| crystal | symmetry | system | theory | mean atomic volume [A^3/atom] | expt. |
|---|---|---|---|---|---|
| Li2GaAlO4 | Pmn21 | - | DFT-r2SCAN | 10.3 | - |
| Mg3PbBi | P3m1 | - | DFT-r2SCAN | 27.7 | - |
| TiRhGa | P63/mmc | - | DFT-r2SCAN | 14.7 | - |
| BaRu2P2 | I4/mmm | - | DFT-PBE | 20.1 | - |
| Ba4Co3O9 | Imm2 | - | r2SCAN+U | 14.4 | - |
| CoGe3Se8 | P-3m1 | - | r2SCAN+rVV10 | 20.9 | - |
| Li3Mg3Cu2 | I-4m2 | - | DFT-r2SCAN | 17.1 | - |
| V2SiO4 | Pnma | - | r2SCAN+U | 11.1 | - |
| BaLaIn4 | P63/mmc | no spin | DFT-r2SCAN | 32.7 | - |
| YPaSe4 | P2/c | - | r2SCAN+rVV10 | 30.2 | - |
| La10Ru5Cl4 | C2/m | - | r2SCAN+rVV10 | 28.7 | - |
| TaZnAl | Imma | - | DFT-r2SCAN | 14.9 | - |
| Fe2GeN3 | C2221 | - | DFT-r2SCAN | 11.2 | - |
| RuInGa2 | Pmn21 | - | DFT-r2SCAN | 19.2 | - |
| RbBiO3 | R-3 | spin polarization neglected | DFT-r2SCAN | 18.4 | - |
| LuBi(BO3)2 | P21/m | - | DFT-r2SCAN | 11.0 | - |
| FeO (iron monoxide) | R-3m | - | r2SCAN+U | 11.9 | FeO (Fm-3m): volume = 10.12 Å³/atom (298 K, diffraction) |
| Na4AuGa | I4/mcm | - | r2SCAN+rVV10 | 25.4 | - |
| LaBi2O4I | P4mm | - | r2SCAN+rVV10 | 19.7 | LaBi2O4I (P4/mmm): volume = 19.32 Å³/atom (diffraction) |
| FeSn(BO3)2 | R-3 | - | r2SCAN+U | 9.9 | - |
| FrCaI3 | P63/mmc | - | r2SCAN+rVV10 | 45.8 | - |
| K5Na2O2F3 | I4/mmm | - | DFT-r2SCAN | 18.0 | - |
| Ca2SbCl | I41/amd | - | HSEsol | 28.9 | - |
| KCo4O8 | P21/m | - | DFT-HSE06 | 9.7 | - |
| Cs2LaS2 | R-3m | - | r2SCAN+rVV10 | 42.1 | - |
| Cs4Ni3FeO8 | Cm | - | r2SCAN+U | 19.1 | - |
| Np2Ir2Si | I4/mmm | - | DFT-r2SCAN | 19.8 | - |
| Na2CdF4 | Cmmm | - | DFT-r2SCAN | 15.0 | - |
| UIrAl | P-62m | - | DFT-r2SCAN | 19.0 | - |
| BiAsTe3 | R3m | - | r2SCAN+D4 | 31.8 | - |
| CaSO4 (anhydrous calcium sulfate) | Cmcm | - | DFT-PBE | 13.3 | volume = 12.73 Å³/atom (diffraction) |
| ordered Sc0.5Al0.5N | R-3m | - | DFT-r2SCAN | 9.8 | - |